When ThS₂Br₂ (space group P-1, #2) is calculated with r2SCAN+rVV10, the electron effective mass m* is 17.00 m_e. We ran r2SCAN on AgZr₆Te₂ (space group P-62m, #189) and found that its unscreened plasma frequency is 2.05 eV, its root mean square (RMS) electron velocity on the Fermi surface is 2.53 ×10⁵ m/s, its ρ0λ product is 33.2 ×10⁻¹⁶ Ω m², its minimum plasma frequency is 1.07 eV, its plasma frequency along the direction where it is highest is 3.21 eV and its ρλ product along the best axis is 14.7 ×10⁻¹⁶ Ω m². When MnFe3 (space group Imm2) is calculated with r2SCAN, the net magnetic moment μ is 3.03 μB/atom. We ran r2SCAN on VMn2Pd6 (space group Fmmm) and found that its average Bader charge of V is 1.12 e, its average Bader charge of Mn is 0.79 e and its average Bader charge of Pd is -0.45 e. We ran r2SCAN+rVV10 on ZrGeF₆ (space group P2/c, #13) and found that its in-plane effective electron mass m*e,∥ is 4.7 m_e, its electron density-of-states effective mass is 7.7 m_e, its 300 K effective density of conduction-band states NC is 5.4e+20 cm⁻³, its energy separation between the two lowest conduction bands is 0.09 eV, its mh* is 2.7 m_e and its in-plane effective mass of holes is 2.4 m_e. We ran r2SCAN on GaNiFe₂ (space group I4/mmm, #139) and found that its net magnetic moment μ is 1.39 μB/atom. In experiments on GaNiFe2 (inverse Heusler, Hg2CuTi type, F-43m), the saturation moment per atom is 1.222 μB (SQUID magnetometry). We ran r2SCAN on wolframite-type TaScO₄ and found that its G is 79.4 GPa, its E is 209 GPa, its negative ratio of transverse to axial strain is 0.32, its crystal density is 6.89 g/cm³, its K is 189 GPa and its universal anisotropy factor AU is 0.47. We ran r2SCAN on Fr2AgGaF6 (space group Fm-3m) and found that its electron effective mass m* is 0.43 m_e. We ran r2SCAN on ZnAu₈Ge₂ (space group C2/m, #12) and found that its magnitude of the Ge quadrupole coupling constant is 18.6 MHz and its highest-frequency Ge NQR line is 3.04 MHz. When PdAuIn4 (space group P4/mmm) is calculated with r2SCAN, the R at λ = 450 nm is 76 %, the R at λ = 550 nm is 61 %, the R at λ = 633 nm is 59 % and the R at λ = 650 nm is 60 %. When InV4Te8 (space group F-43m) is calculated with r2SCAN+rVV10, the In 5s projected DOS at the Fermi level (states/eV per In atom) is 0.001, the In 5p projected DOS at the Fermi level (states/eV per In atom) is 0.016, the V 3d projected DOS at the Fermi level (states/eV per V atom) is 0.16, the Te 5s projected DOS at the Fermi level (states/eV per Te atom) is 0.001 and the Te 5p projected DOS at the Fermi level (states/eV per Te atom) is 0.023. When C₃H₅N₂NaO₄S (space group P2₁/c, #14) is calculated with r2SCAN+rVV10, the bulk modulus B0 is 25 GPa. We ran r2SCAN on InPt₃Pd₃ (space group P6₃/m, #176) and found that its V/N is 15.7 Å³/atom. We ran r2SCAN+rVV10 on AsN (space group C2/m, #12) and found that its E_hull is 21 meV/atom, its crystal binding energy relative to isolated atoms is 3.93 eV/atom and its crystal density is 3.18 g/cm³. When IrRuLaP₂ (space group P4/nmm, #129) is calculated with r2SCAN, the average interband dielectric loss factor ε″ over the 800–2500 nm band is 22. We ran r2SCAN on Rh₅La₂Ge₄ (space group Fmmm, #69) and found that its V/N is 18.6 Å³/atom. When La2BC2 (space group I4/mmm) is calculated with r2SCAN, the unscreened plasma frequency is 4.21 eV, the root mean square (RMS) electron velocity on the Fermi surface is 6.48 ×10⁵ m/s, the ρ0λ product is 18.7 ×10⁻¹⁶ Ω m², the minimum plasma frequency is 3.59 eV, the plasma frequency along the direction where it is highest is 5.24 eV and the ρλ product along the best axis is 12.0 ×10⁻¹⁶ Ω m². When Gd2Mo3O12 (space group P-421m) is calculated with r2SCAN, the G is 30.7 GPa, the E is 79.0 GPa, the negative ratio of transverse to axial strain is 0.29, the crystal density is 4.47 g/cm³, the K is 62.2 GPa and the universal anisotropy factor AU is 0.07. As measured, Gd2Mo3O12 (phase not stated) has a density of 4.58 g/cm³ (single crystal). When C7H4F2O2 (space group P21/c) is calculated with r2SCAN+rVV10, the n(C 2p) per atom summed over filled states is 2.6, the normalized first moment of the occupied C 2p projected density of states about the VBM is -4.92 eV, the n(H 1s) per atom summed over filled states is 0.6, the normalized first moment of the occupied H 1s projected density of states about the VBM is -5.90 eV, the n(O 2p) per atom summed over filled states is 4.7 and the normalized first moment of the occupied O 2p projected density of states about the VBM is -4.11 eV. When Sc₂AsS (space group P6₃/mmc, #194) is calculated with r2SCAN, the free-carrier plasma energy without interband screening is 3.76 eV, the lowest bare plasma energy over all polarisations is 2.72 eV, the energy of the lowest plasmon mode is 18.14 eV, the solar absorptance at zero transmittance is 61 %, the light transmittance τv of a 10 nm layer is 53 % and the width of the energy range where the principal components of Re ε differ in sign is 0.20 eV. When CuIn2Se3S (space group P1) is calculated with r2SCAN+rVV10, the real part of the relative permittivity at 633 nm is 5.0 and the imaginary dielectric function ε2(633 nm) is 0.99. When CuRh₃Sr₂ (space group R-3m, #166) is calculated with r2SCAN, the elastic stiffness constant C11 is 172 GPa, the elastic stiffness constant C12 is 89.1 GPa, the elastic stiffness constant C13 is 61.7 GPa, the elastic stiffness constant C33 is 142 GPa, the elastic stiffness constant C44 is 33.5 GPa and the elastic stiffness constant C14 is 4.2 GPa. We ran r2SCAN on Sn₃Ni₄MgY₂ (space group P-4m2, #115) and found that its crystal density is 6.99 g/cm³. When Ga₄Pd₄La₃ (space group Immm, #71) is calculated with r2SCAN, the electronic density of states at the Fermi level N(EF) is 0.49 per eV per atom.